Formula, Symmetry, Functional, Remark, Maximum zone-center phonon frequency (no LO-TO splitting) [cm^-1], measured
LiB6C, Amm2, r²SCAN, without LO-TO splitting, 1501, -
Ca2NiTe4O10Cl2, P-1, r²SCAN+U, without LO-TO splitting, 813, -
MnP-type MoAs, -, r²SCAN, without LO-TO splitting, 281, -
Eu2SiS4, P21/m, r²SCAN, has imaginary modes; without LO-TO splitting, 540, -
higher manganese silicide Mn4Si7, -, r²SCAN, without LO-TO splitting, 543, -
LaCuSe2, P21/c, r²SCAN, without LO-TO splitting, 186, -
hexagonal MnTe, -, r²SCAN+rVV10, without LO-TO splitting, 184, "MnTe (F-43m): highest zone-centre phonon 190 cm⁻¹ (film, 17 K, Raman scattering)"
InAsF6, R-3, r²SCAN, without LO-TO splitting, 659, -
Cu4O3, I41/amd, PBEsol+U, without LO-TO splitting, 656, "Cu4O3 (I41/amd): highest zone-centre phonon 651 cm⁻¹ (film, micro-Raman)"
Mn3SiO4F2, Pnma, r²SCAN+U, without LO-TO splitting, 953, -
MgNi3F8, R-3m, r²SCAN+U+rVV10, without LO-TO splitting, 471, -
Sr3(AsO4)2, R-3m, r²SCAN, has imaginary modes; without LO-TO splitting, 876, -
CrSn(PO4)2, P21/m, r²SCAN+U, without LO-TO splitting, 1243, -
Sr2LaTaN4, Pmn21, r²SCAN, without LO-TO splitting, 793, -
MnInZrSe3, Cmcm, r²SCAN, has imaginary modes; without LO-TO splitting, 258, -
B2 RuAl, Pm-3m, r²SCAN, without LO-TO splitting, 323, -
Ca2HfMoO6, P21/c, r²SCAN+U, without LO-TO splitting, 792, -
BaTeS3, Pna21, r²SCAN+rVV10, without LO-TO splitting, 371, -
Na3DyCl6, P21/c, r²SCAN+rVV10, without LO-TO splitting, 279, -
Zr2NiAs2, P63/mmc, r²SCAN, without LO-TO splitting, 325, -
PbS3, P21/m, r²SCAN+rVV10, without LO-TO splitting, 712, -
MnP-type RuP, -, r²SCAN, without LO-TO splitting, 454, -
VSi2, Fddd, r²SCAN, without LO-TO splitting, 483, -
La2SiO5, P21/c, r²SCAN, without LO-TO splitting, 962, -